KCu2Sb in P-3m1 by vdW-DF3-opt2 => mean atomic volume 26 Å³ per atom
Sn7Nb12O44 in P-1 by PBE0 => mean atomic volume 12 Å³ per atom
Zr4RbO2N3 in No. 164 by r2SCAN => mean atomic volume 13 Å³ per atom
In2Sc5Cu3S10 in No. 156 by r2SCAN+rVV10 => mean atomic volume 20 Å³ per atom
V2MnMgO8 in No. 12 by r2SCAN+U => mean atomic volume 12 Å³ per atom
γ-calcium metaphosphate by r2SCAN => mean atomic volume 13 Å³ per atom; vs experimental value: volume 13.07 Å³/atom (296 K, diffraction)
TiIn2ZnO6 in No. 146 by r2SCAN+rVV10 => mean atomic volume 11 Å³ per atom
Mg2HgCd2Au2I12 in P21/m by r2SCAN => mean atomic volume 38 Å³ per atom